Simulation summary

When monoclinic Mo2W (C2/m, monoclinic) (+5.4% [010]/[001] shear strain) is calculated with rev-vdW-DF2, the computed E_gap is 0.00 eV.
We ran GGA-PBEsol on perovskite KMgF3 (Pm-3m) (+1% biaxial strain in the (001) plane) and found that its volumetric mass density is 3.113 g/cm^3, its average nearest-neighbor distance is 2.163 Å, its minimum first-shell distance around Mg is 1.982 Å, its distance from magnesium to the furthest atom in its first coordination sphere is 2.013 Å and its strain perpendicular to the (001) plane is -0.546 %. In the lab, unstrained KMgF3 (perovskite, Pm-3m) shows a density of 3.151 g/cm³ (single crystal, 298 K, bulk density).
We ran PBE+D3 on BaSr2Sb2 (Cmc21) (remark: doubtful: it relaxed to a cell whose proportions differ from the given one's by over 8%) and found that its CBM effective mass is 0.25 m_e.
When tetragonal CdS2Zn (P-4m2, tetragonal) is calculated with GGA-PBEsol, the heat of formation is -0.70 eV/atom.
We ran GGA-PBEsol on zircon (ZrSiO4) (-0.75% (001) biaxial strain) and found that its length of lattice vector a is 6.568 Å, its length of lattice vector c is 6.017 Å, its volumetric mass density is 4.691 g/cm^3, its average nearest-neighbor distance is 1.710 Å, its minimum first-shell distance around O is 1.630 Å and its distance from oxygen to the furthest atom in its first coordination sphere is 1.630 Å. When unstrained ZrSiO4 (I41/amd) is measured, a = 6.61, c = 5.986 Å (diffraction). When unstrained ZrSiO4 (zircon, I41/amd) is measured, the density is 4.6 g/cm³ (pycnometry).
When orthorhombic O12Re3W (Pmm2, orthorhombic) (ε = +1.6% along [100], all other strain components zero) is calculated with DFT-LDA (remark: doubtful), the DOS within ~0.4 eV of EF is 0.357 states/eV per atom.
When rhombohedral zinc orthotellurate (R3, rhombohedral) is calculated with MACE-MPA-0 (machine-learned potential), the elastic constant C44 is 27.02 GPa, the Poisson's ratio (Voigt–Reuss–Hill average) is 0.377, the longitudinal wave velocity of the polycrystalline aggregate is 5.603 km s⁻¹, the isotropic aggregate VS is 2.490 km s⁻¹ and the Debye temperature from elastic constants is 373.5 K.
When AuPdIn (P63/mmc) is calculated with GGA-PBEsol, the volume is 17.2 Å³ per atom.
We ran DFT-LDA on monoclinic NaO4Zn (P2/m, monoclinic) and found that its volume is 10.2 Å³ per atom.
We ran GGA-PBEsol on InAlO3 (P63/mmc) (+1% uniaxial strain along [0001]) and found that its volume is 11.0 Å³ per atom.
When monoclinic HfO8Ti3 (Cm, monoclinic) is calculated with GGA-PBEsol, the CBM effective mass is 0.76 m_e.
When monoclinic AgP2Se6W (C2, monoclinic) is calculated with r²SCAN+rVV10, the DOS within ~0.2 eV of EF is 0.508 states/eV per atom.